Formula & Symmetry & System & Theory & Density of states N(E) averaged over approximately EF ± 0.4 eV [states/eV per atom] & Highest spin magnetic moment among all atomic sites [μB] & Energy relative to the unstrained structure [meV per atom] & Uniaxial stress σ (positive in tension) [GPa] & measured \\
\hline
CrPdO2 & C2/m, No. 12 & +3% uniaxial strain along [010], other dimensions held & DFT (LDA) & 0.339 & 2.027 & 8.850 & 8.827 & unstrained CrPdO2 (delafossite, R-3m): ordered moment 2.2 μB (single crystal, for Cr, 2 K, single-crystal neutron diffraction) \\